Calculated properties

We ran MACE-MPA-0 (machine-learned potential) on Ba2PbTiO6 in Fm-3m (remark: without LO-TO splitting) and found that its highest phonon wavenumber at q = 0 (without LO–TO splitting) is 691 cm-1.
We ran HSE06@PBE on WSeTe in P6̄m2, hexagonal (under biaxial strain of +0.5% in the (0001) plane) and found that its calculated direct gap Eg,dir is 0.998 eV.
When Zn₂SeTe in P3m1, trigonal is calculated with LDA, the C13 is 35.96 GPa, the C33 is 124.1 GPa, the C44 is 22.81 GPa, the ν_VRH is 0.306, the aggregate compressional wave velocity VP is 4.143 km s⁻¹ and the transverse acoustic velocity vT in polycrystalline form is 2.190 km s⁻¹.
We ran PBE on HfZrAs₂P₂ in Pm, monoclinic and found that its cell volume per atom is 17.9 Å³ per atom.
When TaSiCSn in P3m1, trigonal is calculated with PBEsol, the cell volume per atom is 16.4 Å³ per atom.
When MgZn₃Bi₂S in P4/mmm, tetragonal is calculated with PET-MAD-S 1.6 (machine-learned potential) (remark: without LO-TO splitting), the highest phonon wavenumber at q = 0 (without LO–TO splitting) is 287 cm-1.
When HfNbSiGeO₈ in I4̄m2, tetragonal is calculated with MACE-MPA-0 (machine-learned potential), the C44 is 78.69 GPa.
When PbHfH₆ in C2/m, monoclinic is calculated with PBEsol, the cell volume per atom is 8.4 Å³ per atom.
We ran LDA on TiIn in Pm3̄m, cubic and found that its mean density of states in a window of roughly ±0.2 eV centred on EF is 1.681 states/eV per atom, its mean carrier speed at the Fermi energy is 2.255 10⁵ m/s and its highest spin moment of any atom is 0.001 μ_B.
We ran PBE on Li2VO3 in Cc and found that its highest spin moment of any atom is 0.813 μ_B.
As measured, unstrained C (diamond, Fd-3m) has a highest zone-centre phonon of 1332 cm⁻¹ (single crystal, Raman). When C in Fd3̄m, cubic (under biaxial strain of -1% in the (111) plane) is calculated with r²SCAN+D3(BJ) (remark: without LO-TO splitting), the highest phonon wavenumber at q = 0 (without LO–TO splitting) is 1366 cm-1.
We ran PBE on SrAl₂PbO₆ in R32, rhombohedral and found that its ΔEf is -2.28 eV/atom.
Experiment gives unstrained HgI2 (red tetragonal, P42/nmc) a band gap of 2.1 eV (300 K). When α-HgI₂ (under biaxial strain of +1.2% in the (001) plane) is calculated with PBEsol0, the calculated direct gap Eg,dir is 2.519 eV.
When In₄TeSeS₂ in P3m1, trigonal is calculated with MACE-MPA-0+D3(BJ) (machine-learned potential), the VRH shear modulus G is 13.94 GPa, the aggregate Young's modulus Y (VRH) is 35.02 GPa, the C11 is 61.36 GPa, the C12 is 23.33 GPa, the C13 is 8.06 GPa and the C33 is 31.41 GPa.
In the lab, ScCu (Pm-3m) shows a volume of 17.26 Å³/atom (diffraction). We ran PBEsol on B2 ScCu in Pm3̄m, cubic and found that its cell volume per atom is 16.6 Å³ per atom.
When unstrained CuGaS2 (I-42d) is measured, the volume is 18.72 Å³/atom (diffraction). When CuGaS₂ in P3m1, trigonal (under biaxial strain of -1% in the (101̄0) plane) is calculated with PET-OMAD-S (machine-learned potential), the cell volume per atom is 18.3 Å³ per atom.
When Li₆PAs in P6̄m2, hexagonal (under biaxial strain of +4.5% in the (101̄0) plane) is calculated with PBE, the cell volume per atom is 16.8 Å³ per atom.
We ran LDA on a 2D sheet of VOCl (in-plane strain: +1.2%, biaxial) and found that its work function Φ is 5.43 eV.
When TiPt7Si5Ge3 in Pm (+2.25% uniaxial strain along [100]) is calculated with LAK, the calculated band-gap energy is 0.00 eV.
We ran SCAN on La₂FeAlO₆ in P4/mmm, tetragonal (remark: doubtful) and found that its net magnetic moment μ is 0.25 μB per atom.
When LaFeGe in P6̄2m, hexagonal is calculated with PBE (remark: doubtful: it includes the strain energy of another functional's geometry), the ΔEf is -0.29 eV/atom.
We ran GFN1-xTB (tight binding) on zinc-blende InAs (+2% uniaxial deformation along [111]) and found that its strain energy is 1.809 meV/atom and its uniaxial normal stress (compression negative) is 1.094 GPa.
We ran PBE on In3Au5O4 in C2/m (remark: doubtful) and found that its lattice parameter a is 13.08 Å.
When HfSnO4 in P-4m2 is calculated with r²SCAN, the ΔEf is -2.83 eV/atom.
We ran LDA on ScAlGeO in R3̄m, rhombohedral and found that its mean density of states in a window of roughly ±0.2 eV centred on EF is 0.126 states/eV per atom.
When Hf4ZrCN4 in R3m is calculated with PBE, the cell volume per atom is 12.0 Å³ per atom.
We ran PBE on WO₃ in Pm3̄m, cubic (remark: without LO-TO splitting) and found that its highest phonon wavenumber at q = 0 (without LO–TO splitting) is 549 cm-1.
When ScVZn₂ in P4/mmm, tetragonal (spin-restricted) is calculated with LDA, the cell volume per atom is 14.8 Å³ per atom.
In experiments on Pt (Fm-3m), the shear modulus is 64.2 GPa (pure, drawn), the Young's modulus is 172 GPa (fcc), the C11 is 347 GPa (cubic, single crystal, 298 K) and the C12 is 254 GPa (extrapolated to 0 K). When Pt in Fm3̄m, cubic is calculated with LAK, the mean density of states in a window of roughly ±0.2 eV centred on EF is 1.873 states/eV per atom, the mean carrier speed at the Fermi energy is 3.998 10⁵ m/s, the VRH shear modulus G is 30.26 GPa, the aggregate Young's modulus Y (VRH) is 86.57 GPa, the C11 is 246.9 GPa and the C12 is 188.3 GPa.
When Ga₃P₂As in P3m1, trigonal is calculated with GW (G₀W₀@PBE), the calculated direct gap Eg,dir is 1.807 eV.
When TiV₂NbSi₈ in Pmm2, orthorhombic (under biaxial strain of +2% in the (001) plane) is calculated with r²SCAN, the mean density of states in a window of roughly ±0.4 eV centred on EF is 0.495 states/eV per atom and the average in-plane stress (tensile positive) is 6.246 GPa.
When HfZrTi₂Si₈ in Amm2, orthorhombic (under biaxial strain of -2% in the (001) plane) is calculated with SCAN, the mean density of states in a window of roughly ±0.4 eV centred on EF is 0.236 states/eV per atom.